Within PET-MAD-S 1.6 (machine-learned potential), In4GaAlSb6 [Cm, No. 8] is found to have a heat of formation of -0.23 eV atom⁻¹. In experiments on ZnS (F-43m), the formation enthalpy is -206.1 kJ/mol. ZnS [P3m1, No. 156] was studied in MACE-MPA-0 (machine-learned potential), where its heat of formation equals -0.82 eV atom⁻¹. NbRu [Cmmm, No. 65] was studied in GGA-PBE, where its heat of formation equals -0.07 eV atom⁻¹. W2In2BC [Amm2, No. 38] was studied in LAK (remark: doubtful: it includes the strain energy of another functional's geometry), where its heat of formation equals 0.49 eV atom⁻¹. Within MACE-MPA-0 (machine-learned potential), NbReS2Se2 [P3m1, No. 156] (remark: doubtful: it includes the strain energy of another functional's geometry) is found to have a heat of formation of -0.54 eV atom⁻¹. EuZnAl [Pnma, No. 62] was studied in PBE+U, where its heat of formation equals -0.28 eV atom⁻¹. IrCoNi2Si8 [Cm, No. 8] was studied in SevenNet-0 (machine-learned potential), where its heat of formation equals -0.43 eV atom⁻¹. Within GGA-PBE, HfCo6Zn5Ga [P-6m2, No. 187] is found to have a heat of formation of -0.09 eV atom⁻¹. Within PET-OMat-S (machine-learned potential), MgY2Te4 [P-6m2, No. 187] is found to have a heat of formation of -1.03 eV atom⁻¹. Within PBE+U, EuPt2B [P6222, No. 180] is found to have a heat of formation of -0.72 eV atom⁻¹. Within PET-OMat-S (machine-learned potential), HfCoNiSi2 [I-4m2, No. 119] is found to have a heat of formation of -0.74 eV atom⁻¹. CeCuSn [P63mc, No. 186] was studied in PBE+D3 (remark: doubtful: it includes the strain energy of another functional's geometry), where its heat of formation equals -0.42 eV atom⁻¹. MgCu3S2Se2 [P3m1, No. 156] was studied in SCAN (remark: doubtful: it includes the strain energy of another functional's geometry), where its heat of formation equals -0.44 eV atom⁻¹. Cu6CTe [P-6m2, No. 187] was studied in GGA-PBE, where its heat of formation equals 0.61 eV atom⁻¹. Co2TeS2O8 [C2/c, No. 15] was studied in PBE+U, where its heat of formation equals -1.49 eV atom⁻¹. Within revPBE+D3(BJ), Ag5In3Bi4 [Pmm2, No. 25] (remark: doubtful: it includes the strain energy of another functional's geometry) is found to have a heat of formation of 0.09 eV atom⁻¹. Al3P2N [Cmc21, No. 36] was studied in GGA-PBE (remark: doubtful: it includes the strain energy of another functional's geometry), where its heat of formation equals -0.81 eV atom⁻¹. ordered In0.5Ga1.5O3 [R32, No. 155] was studied in GGA-PBEsol, where its heat of formation equals -1.86 eV atom⁻¹. Within LAK, ZrTi2Pb2Sn2 [Fmmm, No. 69] (remark: doubtful: it includes the strain energy of another functional's geometry) is found to have a heat of formation of 0.18 eV atom⁻¹. Within PET-MAD-S 1.6 (machine-learned potential), ordered Zr0.25Ti0.75GeSi [C2, No. 5] is found to have a heat of formation of -0.45 eV atom⁻¹. Within LAK, ilmenite-type MnGeO3 [R-3] (remark: doubtful: it includes the strain energy of another functional's geometry) is found to have a heat of formation of -2.00 eV atom⁻¹. Within MACE-MPA-0 (machine-learned potential), ordered Sn0.5Ge0.5O [Cmc21, No. 36] (remark: doubtful: it includes the strain energy of another functional's geometry) is found to have a heat of formation of -1.21 eV atom⁻¹. Within PET-MAD-S 1.6 (machine-learned potential), a two-dimensional crystal of BiAsSeTe2 is found to have a heat of formation of -0.15 eV atom⁻¹. ordered TiS0.5Se0.75Te0.75 [P3m1, No. 156] was studied in rVV10, where its heat of formation equals -0.89 eV atom⁻¹.